DFT results

Q: What does PBEsol give for a two-dimensional (2D) nanosheet of YH?
A: The vacuum work function is 4.04 eV.

Task: estimate the r²SCAN result for NbTaCN (#123) (+3% uniaxial strain along [001]).
Answer: electronic DOS in a window of about ±0.2 eV centered on the Fermi energy 0.381 states/eV per atom, average Fermi velocity 8.483 10⁵ m/s, E_strain 17.23 meV per atom and uniaxial stress (+ tensile, − compressive) 16.07 GPa

Q: What does PBEsol give for YNbO4 (P21) (+2.25% uniaxial strain along [001])?
A: The cell parameter a is 5.145 Å, the unit-cell parameter b is 5.152 Å, the cell parameter along the c axis is 5.456 Å, the mass density is 5.705 g/cm³, the mean nearest-neighbour distance is 2.013 Å and the minimum first-shell distance around Nb is 1.906 Å.
Experiment gives unstrained YNbO4 (β-fergusonite, C2/c) a density of 5.57 g/cm³ (calculated from cell).

Q: What does PET-OMat-S (machine-learned potential) give for WCuO3 (#221)?
A: The atomic volume is 12.3 Å3/atom.

Task: estimate the PBE+D3(BJ) result for As4S3Se3 (Cm) (-2.25% biaxial strain in the (100) plane, other dimensions held).
Answer: E_strain 9.416 meV per atom and average in-plane stress (tensile positive) -2.954 GPa

Task: estimate the r2SCAN+D3(BJ) result for BTaO4 (I41/amd).
Answer: formation enthalpy -2.96 eV atom⁻¹

Q: What does PBE give for GeSi2O6 (#21) (+0.75% biaxial strain in the (001) plane)?
A: The atomic volume is 14.9 Å3/atom.

Task: estimate the PBEsol result for δ-VN (remark: doubtful: the cell's symmetry or starting geometry may have kept it from a lower structure).
Answer: compression modulus 345 GPa
In experiments on VN (Fm-3m), the bulk modulus is 267.7 GPa (film, from elastic constants measured by line-focus acoustic microscopy).

Task: estimate the vdW-DF-C09 result for FePS3 (C2/m) (remark: not the ground state).
Answer: formation enthalpy -0.36 eV atom⁻¹

Q: What does PBEsol give for AlB2N2P (#156)?
A: The formation enthalpy is -0.67 eV atom⁻¹.

Task: estimate the PBE result for a two-dimensional (2D) nanosheet of VZrS4.
Answer: calculated bandgap energy 0.00 eV

Task: estimate the PBEsol result for AlGaNP (#156) (-3% uniaxial strain along [11-20], other dimensions held).
Answer: E_strain 7.633 meV per atom and uniaxial stress (+ tensile, − compressive) -5.399 GPa

Q: What does MACE-MPA-0 (machine-learned potential) give for Hf2BiKO6 (#121) (remark: without LO-TO splitting)?
A: The highest-frequency Γ mode without LO–TO splitting is 748 1/cm.

Q: What does rVV10 give for In4TeSeS2 (#156) (remark: doubtful)?
A: The elastic stiffness c44 is 9.70 GPa and the Poisson's ratio νH in the Hill approximation is 0.298.

Q: What does PBEsol give for Ga6P3As2Sb (#8) (+2% biaxial strain in the (010) plane, other dimensions held)?
A: The mean nearest-neighbour distance is 2.426 Å, the minimum first-shell distance around P is 2.376 Å and the distance from phosphorus to the furthest atom in its first coordination sphere is 2.457 Å.

Q: What does HSE06@PBE give for B3AlP4 (#115)?
A: The calculated bandgap energy is 1.16 eV.

Task: estimate the PBEsol result for WNbAs2P2 (#8).
Answer: formation enthalpy -0.47 eV atom⁻¹

Task: estimate the PBE result for CdMgB4C4 (#10).
Answer: cell parameter a 4.671 Å, unit-cell parameter b 2.779 Å, cell parameter along the c axis 7.910 Å, mass density 3.687 g/cm³, mean nearest-neighbour distance 1.754 Å and β angle of the conventional unit cell 91.02 degrees

Task: estimate the PBE result for GaIn2ScN4 (#65) (+2.25% uniaxial strain along [001]).
Answer: E_strain 3.121 meV per atom and uniaxial stress (+ tensile, − compressive) 3.810 GPa

Task: estimate the revTPSS result for NbTi2N3 (#164) (-0.5% biaxial strain in the (0001) plane).
Answer: electronic DOS in a window of about ±0.2 eV centered on the Fermi energy 0.449 states/eV per atom

Task: estimate the r²SCAN result for Ga2InAlO6 (#164) (+1.5% biaxial strain in the (10-10) plane) (remark: doubtful: it includes the strain energy of another functional's geometry).
Answer: E_strain 8.252 meV per atom

Q: What does PBEsol give for TiWRu3Ni3 (Pmm2)?
A: The atomic volume is 12.7 Å3/atom.

Q: What does PBE+D3 give for Tl2MgN2 (#166) (remark: doubtful)?
A: The electronic DOS in a window of about ±0.2 eV centered on the Fermi energy is 0.032 states/eV per atom.

Task: estimate the PET-OMat-S (machine-learned potential) result for MoNb (#221) (remark: without LO-TO splitting).
Answer: highest-frequency Γ mode without LO–TO splitting 248 1/cm